Calculated properties

Q: What does PBE give for CaF2-type AuIn₂?
A: The bulk modulus is 53 GPa.

Task: estimate the PBEsol result for trigonal Al₂InGa₃As₆ (P31m).
Answer: electron band mass 0.04 m0

Q: What does PBEsol give for tetragonal K₂PtH₄ (I4/mmm)?
A: The a-axis lattice constant is 5.669 Å, the cell parameter along the c axis is 7.658 Å, the crystallographic density Dx is 3.743 g/cc and the mean nearest-neighbour distance is 1.977 Å.

Experiment gives unstrained Sb2SeTe2 (R-3m) a volume of 30.32 Å³/atom (302 K, diffraction).
Q: What does r2SCAN+D3(BJ) give for tetradymite-type Sb₂SeTe₂ (+0.8% biaxial strain in the (0001) plane)?
A: The average volume per atom is 31.1 Å^3/atom.

Q: What does PBEsol give for monoclinic CaTiMn₄Si₄ (C2/m)?
A: The formation enthalpy is -0.44 eV atom⁻¹.

Q: What does BLYP give for a two-dimensional structure of ordered In₀.₇₅Ga₀.₂₅Te?
A: The valence band maximum below the vacuum level is 5.07 eV.

Q: What does PBE+U give for LiCo2O4 (Imma) (remark: not the ground state)?
A: The N(E) within ~0.4 eV of EF is 0.176 states/eV per atom, the spin polarization near EF is -38.18 % and the maximum local spin moment is 2.961 μ_B.

Task: estimate the PBEsol result for InBSb2 (P3m1) (-0.8% biaxial strain in the (11-20) plane).
Answer: mean magnitude of the group velocity on the Fermi surface 4.670 10⁵ m/s, E_strain 0.923 meV/atom and mean in-plane stress (negative in compression) -0.716 GPa

Q: What does HSEsol give for a sheet of SbVSe4 (+0.8% uniaxial strain in its plane, at right angles to a shortest lattice vector)?
A: The net spin moment is 0.26 Bohr magnetons per atom.

Task: estimate the PBE result for rhombohedral Fe₂Co₄CdSi (R3̄m) (remark: doubtful: it includes the strain energy of another functional's geometry).
Answer: formation enthalpy -0.06 eV atom⁻¹

Task: estimate the PET-OMAD-S (machine-learned potential) result for rhombohedral ordered AlP₀.₅As₀.₅ (R3m).
Answer: bulk modulus 76 GPa

Task: estimate the LAK result for trigonal ordered Ga₀.₇₅Al₀.₂₅N (P3m1) (+0.8% uniaxial strain along [0001]).
Answer: average volume per atom 11.5 Å^3/atom

Q: What does PBEsol give for SnPb3S4 (Pm-3m)?
A: The lowest optical phonon frequency at Γ (imaginary shown as negative) is -84.56 cm^-1.

Task: estimate the mBJ result for monoclinic AlBP₂ (Pm).
Answer: hole conductivity effective mass (directional harmonic mean) 0.423 m0

Experiment gives ZrAs (P63/mmc) a volume of 20.16 Å³/atom (diffraction).
Q: What does PET-OMat-S (machine-learned potential) give for TiP-type ZrAs (started as P63/mmc)?
A: The average volume per atom is 20.6 Å^3/atom.

Task: estimate the PBE+D3(BJ) result for monoclinic In₇P₄As₂Sb (Cm).
Answer: formation enthalpy -0.15 eV atom⁻¹